Computed values

r2SCAN gives hexagonal Li2Pt (space group P6/mmm, #191) a density of 8.68 g/cm³, a cohesive energy of 3.50 eV/atom and a states at Fermi level of 0.219 per eV per atom.

r2SCAN predicts that monoclinic Na2(NO2)(NO3) (space group C2, #5) has a formation energy of -0.94 eV/atom.

r2SCAN predicts that tetragonal Ni2GaAl2Si (space group I-42d, #122) has a magnetic moment of 0.00 μB/atom.

HSE06 with spin-orbit coupling predicts that rhombohedral SnSe (space group R-3m, #166) has a band gap by HSE06 with spin-orbit coupling of 0.05 eV, an inversion energy by HSE06 (negative if inverted) of -0.05 eV and a topological band gap by HSE06 of 0.05 eV.

PBEsol, Reuss's bound at 300 K predicts that rhombohedral MgHfN2 (space group R-3m, #166) has a Reuss bulk modulus at 300 K by PBEsol of 183 GPa.

Measurements on CuS2 (pyrite, Pa-3) find a superconducting temperature of 1.5 K (single crystal, electrical resistivity). isotropic Eliashberg theory in PBEsol gives CuS2 (space group R-3m) a superconducting temperature by isotropic Eliashberg theory of 0.6 K.

r2SCAN predicts that SrPdP (space group P63/mmc) has a magnetic moment of 0.00 μB/atom.

r2SCAN gives orthorhombic AgInTe (space group Pnma, #62) a formation energy of -0.15 eV/atom.

In experiments on NiF2 (P42/mnm), the band gap is 9.0 eV. r2SCAN+U gives rutile NiF2 a calculated least direct gap of 4.77 eV.

r2SCAN gives monoclinic NaCa4(BO3)3 (space group C2, #5) a formation energy of -2.99 eV/atom.

r2SCAN gives tetragonal Zn2GaSbN4 (space group I-4, #82) a formation energy of -0.15 eV/atom.

PBEsol, harmonic gives monoclinic KAgBi2S4 (space group C2/m, #12) (element: Ag) a lowest optical phonon at Γ (negative if imaginary) by PBEsol of 25 cm⁻¹, a highest phonon at Γ without the LO shift by PBEsol of 260 cm⁻¹, a lowest phonon among the waves that double the cell (negative if imaginary) by PBEsol of 16 cm⁻¹, a most imaginary phonon (negative, or 0 if there is none) by PBEsol of 0 cm⁻¹, a top of the phonon spectrum by PBEsol of 279 cm⁻¹ and a mean phonon frequency by PBEsol of 133 cm⁻¹.

In experiments on Na2Ti6O13 (C2/m), the volume is 12.20 Å³/atom (diffraction). r2SCAN predicts that monoclinic Na2Ti6O13 (space group C2/m, #12) has a volume of 12.2 Å³/atom.

r2SCAN+rVV10 with independent particles and HSE06's gap gives monoclinic MgBe2Cl6 (space group C2, #5) (gap: HSE06, wavelength: 589, thickness: 500) an electronic permittivity by independent particles of 2.83.

r2SCAN gives rhombohedral KBi2SbO6 (space group R3, #146) a volume of 16.1 Å³/atom.

r2SCAN+rVV10 predicts that hexagonal Rb2KBi (space group P6_3/mmc, #194) has a density of 3.63 g/cm³, an energy above competing phases of 1 meV/atom and a cohesive energy of 1.78 eV/atom.